Simulation summary

AgHg2GaS4 (Pmn21) / DFT (PBEsol) / volume: 23.2 Å3/atom
hexagonal LaBr3 / HSE06@PBE / calculated direct gap Eg,dir: 5.393 eV; vs experiment: band gap 5.9 eV
SnF2 (P41212), uniaxial strain ε = -1.6% along [100] / WC / calculated electronic band gap: 3.25 eV
Mo2VReS8 (Pmm2), (010) plane strained biaxially by +1% / PBE+D3(BJ) / a-axis length: 3.178 Å / cell length b: 11.60 Å / unit cell dimension c: 5.496 Å / calculated density: 5.619 g/cc / average nearest-neighbor distance: 2.372 Å / minimum distance from S to its nearest neighbors: 2.345 Å
GeSSe, nanosheet, biaxially strained in plane by +4% / LAK / calculated electronic band gap: 0.83 eV
In3Al2As2Sb3 (Imm2), uniaxial strain ε = -2% along [001] / DFT (PBE) / a-axis length: 4.466 Å / cell length b: 4.485 Å / unit cell dimension c: 30.80 Å / calculated density: 4.917 g/cc / average nearest-neighbor distance: 2.667 Å / minimum distance from In to its nearest neighbors: 2.690 Å
Cd2SSe (P3m1), -1.5% uniaxial strain along [0001] / PET-OMAD-S (machine-learned potential) / frequency of the lowest Γ-point optical mode (negative values denote imaginary frequencies): 35.35 1/cm
WPtSe4 (P2/m) / rVV10 / volume: 22.6 Å3/atom
In2Ga3AlAs6 (P3m1) / r2SCAN meta-GGA / volume: 24.7 Å3/atom
PbNiCl4 (C2/m) / rev-vdW-DF2 / calculated electronic band gap: 0.97 eV
Ge3SSeTe (Cm) / DFT (PBE) (remark: without LO-TO splitting) / top zone-centre optical mode: 231 1/cm
Bi5SbSe9, nanosheet / HSE06@PBE / E_vac − E_VBM: 6.16 eV
Ti3Mo3Co7 (R3m) / EAM (force field) / volume: 13.7 Å3/atom
TaFeB (P-62m) / MS2 / density of electronic states g(E) within roughly 0.2 eV on either side of the Fermi level: 0.645 states/eV per atom
EuAl2Si2 (P-3m1), +1.5% uniaxial strain along [0001] / r2SCAN meta-GGA / calculated electronic band gap: 0.00 eV
Na2CdGe (F-43m) / PET-MAD-S 1.6 (machine-learned potential) / E_f: -0.15 eV atom⁻¹
TaNb2P3 (Fdd2) / r2SCAN meta-GGA / E_f: -1.08 eV atom⁻¹
fluorite-type NiSi2, uniaxial strain ∥ [001]: +3.6%, transverse dimensions constant / PET-OMat-S (machine-learned potential) (remark: without LO-TO splitting) / top zone-centre optical mode: 282 1/cm
AsNiO3 (R-3c) / revPBE (remark: not the ground state) / volume: 11.5 Å3/atom
ordered Cd0.5Zn0.5S (Pm) / HSE06@PBE / calculated electronic band gap: 2.40 eV
VCo3 (I4/mmm) / MACE-MPA-0 (machine-learned potential) (remark: without LO-TO splitting) / top zone-centre optical mode: 226 1/cm
PdNiGeSi (Pmn21), (001) plane strained biaxially by +0.8% / DFT (PBEsol) / density of electronic states g(E) within roughly 0.2 eV on either side of the Fermi level: 0.256 states/eV per atom / energy difference ΔE with respect to the unstrained lattice: 1.240 meV per atom / ⟨σ∥⟩ (tension positive): 1.886 GPa
IrCoNi2Si4 (Pm), (001) plane strained biaxially by +2.4% / DFT (PBEsol) / a-axis length: 5.373 Å / cell length b: 3.322 Å / unit cell dimension c: 5.677 Å / calculated density: 7.881 g/cc / average nearest-neighbor distance: 2.306 Å / minimum distance from Co to its nearest neighbors: 2.307 Å
Ba3ZrTi2O9 (Pmm2) / HSE06 hybrid DFT / calculated direct gap Eg,dir: 4.011 eV